## NbMoCuAl5 (space group Pmm2)
MACE-MPA-0 (machine-learned potential) results
remark: without LO-TO splitting
highest Γ-point phonon frequency: 390 cm⁻¹

## AgF (space group P6_3/mmc), ε_biax = +2.4% in the (0001) plane
HSE06 results
remark: doubtful: it relaxed to a cell whose proportions differ from the given one's by over 8%; without LO-TO splitting
highest Γ-point phonon frequency: 312 cm⁻¹

## Sb4Se4TeS (space group P2/m), ε_biax = -0.5% in the (001) plane
rVV10 results
remark: without LO-TO splitting
highest Γ-point phonon frequency: 192 cm⁻¹

## ZnS (space group R3m), +3% biaxial strain in the (0001) plane
GGA-PBEsol results
remark: without LO-TO splitting
highest Γ-point phonon frequency: 328 cm⁻¹
experiment: unstrained ZnS (F-43m): highest zone-centre phonon 277 cm⁻¹ (Raman scattering at room temperature)